β-digallium triselenide (Cc) was studied in HSE06 with spin-orbit coupling where it matters, at 300 K, where its hole density-of-states effective mass (HSE06) equals 0.88 m₀. AlTe3 (aluminum telluride) (P-3m1) was studied in r2SCAN+D4, where its formation energy from the elements equals -0.20 eV/atom. Sr4Be4Ge19 (strontium beryllium germanide) (I-43m) was studied in r2SCAN meta-GGA, where its theoretical density equals 5.29 g cm⁻³, its signed distance to the hull of all other phases (positive above) equals 24 meV atom⁻¹ and its atomization energy per atom equals 3.79 eV/atom. Ta4SbSe (Pmma) was studied in a learned potential, on a structure that the potential relaxed and DFT didn't, where its volume after relaxation with a machine-learning interatomic potential instead of DFT equals 19.53 A^3/atom, its energy of formation ΔEf from a machine-learned interatomic potential at the geometry optimized with that potential rather than DFT equals -0.345 eV/atom and its MLIP energy above competing phases (MLIP-relaxed structure, no DFT relaxation) equals 46 meV atom⁻¹. Hf4N5H2 (P-3m1) was studied in DFT (PBEsol), where its theoretical density equals 11.30 g cm⁻³, its signed distance to the hull of all other phases (positive above) equals 57 meV atom⁻¹ and its N(EF) equals 0.23 per eV per atom. Within r2SCAN meta-GGA, samarium pyrogermanate (Pnma) (remark: 4f moments left out) is found to have a magnetic moment of 0.00 μB/atom. Within r2SCAN+U+rVV10, Cu3Si4O10(OH)2 (C2/c) is found to have a formation energy from the elements of -2.14 eV/atom. pyrite-type CdSe2 (Pa-3) was studied in r2SCAN+rVV10, where its bulk modulus B0 equals 60 GPa. Zr5PdGe2 (zirconium palladium germanide) (Cmcm) was studied in r2SCAN meta-GGA, where its volume equals 19.9 A^3/atom. Within r2SCAN meta-GGA, the (301) surface of Ta6Ni16Ga4Ge3 (I4/mmm) (no spin) is found to have a surface formation energy of 2.24 J/m2. Within r2SCAN+rVV10, the (103) BeGa2GeAs4 surface (I-42m) is found to have a surface formation energy of 1.08 J/m2. ZnIn6Al2GeN10 (P1) was studied in r2SCAN meta-GGA, where its formation energy from the elements equals -0.41 eV/atom. Within r2SCAN meta-GGA, Mo3Se3I (R-3) is found to have a volume of 23.3 A^3/atom. Within r2SCAN meta-GGA, the (001) surface of CsIrPtSi2 (I-4m2) is found to have a surface formation energy of 0.32 J/m2. The (001) surface of Zn3In2O6 (zinc indium oxide) (P21/m) (slab: large) was studied in the study of adsorption in HSE06 (starting from r2SCAN's structures), where its energy of adsorption of CO from the Heyd–Scuseria–Ernzerhof (HSE06) functional equals -0.09 eV. YTcN2 (yttrium technetium nitride) (Pnma) was studied in r2SCAN meta-GGA, where its elastic shear modulus equals 145 GPa and its Young's modulus equals 358 GPa. Within r2SCAN meta-GGA, the (101) surface of Gd-Dy-Ni compound GdDy3Ni4 (Pm) is found to have a surface formation energy of 1.24 J/m2. Pb7CuTi15NbO40 (Cm) was studied in r2SCANh, where its formation energy from the elements equals -2.78 eV/atom. Within r2SCAN meta-GGA, the Ti-Ta-Al compound TiTaAl2 (I4/mmm) is found to have a root-mean-square band velocity at EF of 5.39 10⁵ m/s, a ħω_p,a of 5.03 eV, a b-axis plasma energy ħω_p of 5.03 eV and a plasma frequency for light polarized along c of 5.05 eV. Within r2SCAN+rVV10, Cd2SeS (P213) is found to have a formation energy from the elements of -0.68 eV/atom. Within r2SCAN meta-GGA, β-PbO (Pbcm) is found to have a theoretical density of 9.04 g cm⁻³, a signed distance to the hull of all other phases (positive above) of 11 meV atom⁻¹ and an atomization energy per atom of 4.07 eV/atom. Experiment gives it a density of 9.64 g/cm³ (yellow, orthorhombic (massicot), 303 K, X-ray) and a cohesive energy of 3.4134 eV per atom (yellow, 0 K). GaTaO3 (gallium tantalum oxide) (Pm-3m) was studied in HSE06 hybrid DFT, where its volume equals 12.7 A^3/atom. Within r2SCAN meta-GGA, the (010) Zn(SH)2 surface (Fdd2) is found to have a surface formation energy of 0.29 J/m2. MnN4 (I41/amd) was studied in r2SCAN meta-GGA, where its formation energy from the elements equals 0.09 eV/atom. Within HSE06 hybrid DFT, zinc(II) oxide (P3m1) is found to have a volume of 11.8 A^3/atom. Measurements on ZnO (P63mc) find a volume of 11.80 Å³/atom (diffraction). Within r2SCAN meta-GGA, NaSr4GdYAl(BO3)6 (P1) is found to have a formation energy from the elements of -3.09 eV/atom. Within r2SCAN meta-GGA, BaPrRu4Si2As2 (P4/mmm) is found to have a volume of 19.5 A^3/atom. Within HSE06 hybrid DFT, Sm3AlO6 (samarium aluminum oxide) (Cmc21) (remark: 4f levels left out) is found to have a computed energy gap of 5.86 eV. TiTa4N5 (titanium tantalum nitride) (R-3m) was studied in r2SCAN meta-GGA, where its volume equals 10.5 A^3/atom. Within r2SCAN+rVV10, the (102) surface of BeGa2Te4 (I-4) is found to have a surface formation energy of 0.55 J/m2. Within r2SCAN meta-GGA, Sc5Hf6N12 (P-3m1) is found to have a signed distance to the hull of all other phases (positive above) of 122 meV atom⁻¹, an atomization energy per atom of 6.98 eV/atom and a N(EF) of 0.15 per eV per atom. CaMn2As2 (calcium manganese arsenide) (P-3m1) was studied in r2SCAN meta-GGA, where its bulk modulus B0 equals 59 GPa.